According to PBE+D4, the (100) surface of Al5P2As3 [Imm2] (5.9 Å film) (remark: doubtful: it includes the strain energy of another functional's geometry) has a surface energy γ of 1.10 J/m².
According to PET-OMat-S (machine-learned potential), SnGeSe2S2 [C2] has a compression modulus of 20 GPa.
At the HSE level, Sn4Se3S5 [Cm, monoclinic] shows a calculated VBM–CBM gap of 1.57 eV. Experimentally, SnS1.25Se0.75 (alloy, P-3m1) has an optical gap of 1.71 eV (300 K, piezoreflectance).
At the PET-MAD-S 1.6 (machine-learned potential) level, Ga3Al2As2Sb3 (11-20) [R3m, rhombohedral] (film thickness 8.5 Å) shows a surface energy γ of 0.62 J/m².